Simulation summary

Ru4HfBa6CsO18 in P-3m1 by r2SCAN+rVV10 -> bulk elastic modulus 72 GPa
TaLaO4 in C2/c, start: r²SCAN by GW (G0W0 from r2SCAN) -> computed VBM–CBM gap 6.2 eV
KZnAs in P4/nmm by r2SCAN+rVV10 -> volume per atom 24 Å³ per atom [measured: KZnAs (P63/mmc): volume 26.43 Å³/atom (diffraction)]
K8Tl3MgTaO3F12 in I4mm by DFT-r2SCAN -> net spin moment 0.0 μB per atom
Cr4Mo2O9 in P-3c1 by r2SCAN+U -> mass density 5.77 g/cm3, energy relative to competing phases 5 meV/atom
Li4Ta3Mo4Re3N16 in Amm2 by DFT-HSE06 -> computed min. direct gap 1.51 eV
ReMo5CuCa17O36(10-2) slab in P1 by DFT-r2SCAN (remark: may be polar) -> specific surface energy 0.9 J/m^2
reidite (ZrSiO4) in I41/a by HSEsol -> computed VBM–CBM gap 6.1 eV [measured: ZrSiO4 (amorphous): band gap 6.0 eV]
ScTh2C2As in P63/mmc by DFT-r2SCAN -> shear elastic modulus 47 GPa, Young's modulus 124 GPa
Zn4CuNi3(104) slab in P4/mmm by RPBE (remark: relaxed again to a volume 8% larger than its try's) -> RPBE-calculated hydrogen adsorption energy ΔE_H* -0.37 eV, CH3 adsorption energy (RPBE) 1.07 eV, relative adsorption energy Ead(H) − Ead(CH3) at the RPBE level -1.44 eV
Be3SeS2 in Cc by DFT-HSE06 -> computed min. direct gap 4.01 eV, computed band gap including spin-orbit coupling 3.69 eV, mass density 3.11 g/cm3, energy relative to competing phases 10 meV/atom
ZnAuTbAs2 in P3m1 by DFT-r2SCAN -> volume per atom 21 Å³ per atom